Calculated properties

Calculations on Ga3RuLa3Ge2 [P-62m, no. 189] with r2SCAN yield a volume per atom of 22 Å^3/atom. Calculations on C10H6N2O4 [P-1, no. 2] with r2SCAN+rVV10 yield a volume per atom of 10 Å^3/atom. Measurements on C10H6N2O4 (P-1) find a volume of 10.78 Å³/atom (diffraction). With r2SCAN+U, we obtain for CuV2P4O14 [P21/c, no. 14] a volume per atom of 13 Å^3/atom. With r2SCAN, we obtain for CoCrNb [Imma, no. 74] a volume per atom of 13 Å^3/atom. Calculations on Al6GaAg [P4/mmm, no. 123] with r2SCAN yield a volume per atom of 17 Å^3/atom. With r2SCAN, we obtain for Sr2Rh4BiSb3 [P-4m2] a volume per atom of 23 Å^3/atom. With r2SCAN, we obtain for Rh5MnMg6 [Cmmm, no. 65] a volume per atom of 15 Å^3/atom. Calculations on ZnNi2Y6 [Immm, no. 71] with r2SCAN yield a volume per atom of 25 Å^3/atom. With r2SCAN+rVV10, we obtain for PuURb2S4 [P2/m, no. 10] a volume per atom of 28 Å^3/atom. Calculations on AgScGe2 [P4/mmm, no. 123] with r2SCAN yield a volume per atom of 18 Å^3/atom. Calculations on YLa3K4Te8 [R-3m, no. 166] with r2SCAN+rVV10 yield a volume per atom of 38 Å^3/atom. With r2SCAN, we obtain for Ag4Mg5Ba2 [Fmmm, no. 69] a volume per atom of 27 Å^3/atom.